C30H22Cl6N6Pd in P-1, #2 was studied in r2SCAN+rVV10, where its 4d orbital population per Pd atom (occupied states) equals 8.6, its centroid of the occupied Pd 4d PDOS (E_VBM = 0) equals -1.96 eV, its 2p orbital population per C atom (occupied states) equals 2.7, its centroid of the occupied C 2p PDOS (E_VBM = 0) equals -5.15 eV, its 2p orbital population per N atom (occupied states) equals 3.5 and its centroid of the occupied N 2p PDOS (E_VBM = 0) equals -4.45 eV. C14H13Ag2NO5P2 in P-1, #2 was studied in r2SCAN+rVV10, where its principal EFG component V_zz at the N site equals -5.69 ×10²¹ V/m², its η_Q(N) equals 0.03, its N quadrupolar coupling magnitude equals 2.81 MHz and its highest pure quadrupole resonance frequency of nitrogen equals 2.13 MHz. Within r2SCAN, MgZrRh2 in P4/mmm is found to have an ε_2 at 3 eV excluding the intraband (Drude) term of 14 and an ε_2 at 5 eV excluding the intraband (Drude) term of 11. Ta6NiRu5 in Immm was studied in r2SCAN, where its volume per atom equals 15.5 A^3/atom. Within r2SCAN+rVV10, Tl2MnNp2Se6 in C2/m, #12 is found to have a m_e* at 9° from a of 8.1 m_e, an electron effective mass along the b axis of 9.9 m_e and a m_e* (9° from c*) of 23 m_e. Within r2SCAN, V4GeSiC2 in P-6m2, #187 (remark: metallic, and in good metals electrons carry most of the heat) is found to have a Pugh ratio (K/G) of 1.77, a v_l of 7.84 km/s, a sound velocity v_T (shear mode) of 4.45 km/s, an average sound velocity of 4.95 km/s, a Debye temperature θ_D of 653 K and a minimal lattice thermal conductivity (k_min) of 1.8 W/mK. Within r2SCAN+rVV10, Ge2SbS3 in P2_1/m, #11 is found to have a stiffness coefficient c46 of 10.9 GPa. Within r2SCAN+rVV10, the 99Ru Mössbauer resonance in C7H4O6Ru in P2_1/c, #14 is found to have a ruthenium isomer shift referenced to metallic ruthenium of -0.09 mm/s, an e²qQ for Ru of -0.73 mm/s, a principal EFG component V_zz at the Ru site of -9.39 ×10²¹ V/m² and a η_Q(Ru) of 0.85. Within r2SCAN, Sc4ZrGa5 in P4/mmm, #123 is found to have a Re ε_r at 633 nm wavelength of 5.0 and an imaginary dielectric function ε_2(633 nm) of 18. Within r2SCAN+rVV10, LiAgUTe3 in Cmcm is found to have a mean Bader charge on lithium atoms of 0.91 e, a mean Bader charge on silver atoms of -0.13 e, a mean Bader charge on uranium atoms of 1.75 e and a mean Bader charge on tellurium atoms of -0.84 e. Within r2SCAN, TiPtZnAl in F-43m, #216 is found to have a volume per atom of 14.9 A^3/atom. HfZr2C2 in Immm, #71 was studied in r2SCAN, where its plasma frequency ω_p equals 4.06 eV, its √⟨v_F²⟩ equals 4.70 ×10⁵ m/s, its bulk resistivity × electron mean free path equals 15.4 ×10⁻¹⁶ Ω m², its smallest principal plasma frequency equals 3.07 eV, its max. plasma freq. equals 4.68 eV and its best-axis ρλ equals 12.7 ×10⁻¹⁶ Ω m². Within r2SCAN+rVV10, ZrOF2 in Pca21 is found to have a valence-band density-of-states effective mass of 4.5 m_e, a 300 K effective density of valence-band states N_V of 2.4e+20 cm^-3 and an energy separation ΔE to the next valence band of 0.05 eV. C6H8CdN10O4 in C2/c, #15 was studied in r2SCAN+rVV10, where its 2p orbital population per N atom (occupied states) equals 3.4, its centroid of the occupied N 2p PDOS (E_VBM = 0) equals -4.78 eV, its 1s orbital population per H atom (occupied states) equals 0.6 and its centroid of the occupied H 1s PDOS (E_VBM = 0) equals -6.64 eV. Within r2SCAN+U, chromium(III) fluoride (CrF3) in P4/mbm, #127 is found to have a ∂E_g/∂p of 16.5 meV/GPa, a calculated volumetric deformation potential of the energy gap of -1.20 eV, a calculated dE_g^dir/d ln V of -1.20 eV, a log-log slope of magnetic moment versus volume of 0.06 and a hydrostatic bulk modulus of 72.8 GPa. In the lab, CrF3 (R-3c) shows a bulk modulus of 29.2 GPa (high-pressure neutron powder diffraction). Within r2SCAN, YCu2Sn2 in P4/nmm is found to have an ε_2 at 0.5 eV excluding the intraband (Drude) term of 49, an ε_2 at 0.75 eV excluding the intraband (Drude) term of 25, an ε_2 at 1 eV excluding the intraband (Drude) term of 17, an ε_2 at 1.25 eV excluding the intraband (Drude) term of 20, an ε_2 at 1.5 eV excluding the intraband (Drude) term of 20 and an ε_2 at 2 eV excluding the intraband (Drude) term of 23. GaSn2 in R-3m, #166 was studied in r2SCAN, where its E_f equals 0.13 eV per atom. scandium(III) telluride (Sc2Te3) in R-3m, #166 was studied in HSE06, where its calculated minimum vertical gap between the valence and conduction bands equals 1.91 eV, its calculated band gap with SOC equals 0.77 eV and its calculated E_g^dir (with SOC) equals 1.57 eV. Within r2SCAN + SOC, CsRbMgSn in Amm2, #38 is found to have a valence-band spin splitting of 0.00 meV, a conduction-band spin splitting Δ_c of 7 meV and a conduction-band spin-splitting coefficient α of 0.30 eV Å. K4Ta2S11 in P-1, #2 was studied in r2SCAN+rVV10 shifted to the HSE06 gap, where its n (λ = 589 nm, E at 51° to a) equals 2.31, its principal refractive index at 589 nm (axis inclined 38° to c) equals 2.40 and its index of refraction at 589 nm along a principal axis tilted 38° from b equals 2.42. Bi6MnSe10 in R-3m, #166 was studied in r2SCAN + SOC, where its magneto-crystalline anisotropy energy density K_MCA equals -0.050 MJ/m³, its E_MAE equals -0.15 meV per magnetic atom and its spin magnetization μ₀M equals 0.12 T. Within r2SCAN+rVV10, AuCl5 in Cmcm, #63 is found to have an average QTAIM atomic volume of Au of 21.7 Å³ and an average QTAIM atomic volume of Cl of 28.0 Å³. Within r2SCAN+rVV10, BaBi2As2 in R-3m, #166 is found to have a 5p orbital population per Ba atom (occupied states) of 6.0, an occupied Ba 5p band centre relative to E_F of -14.13 eV, a 6s orbital population per Bi atom (occupied states) of 1.9, an occupied Bi 6s band centre relative to E_F of -11.23 eV, a 6p orbital population per Bi atom (occupied states) of 2.9 and an occupied Bi 6p band centre relative to E_F of -3.40 eV. Within r2SCAN, Sr6HfO8 in Fm-3m, #225 is found to have a ∂E_g/∂p of 63.8 meV/GPa, a calculated volumetric deformation potential of the energy gap of -5.97 eV, a calculated dE_g^dir/d ln V of -5.97 eV and a hydrostatic bulk modulus of 93.6 GPa.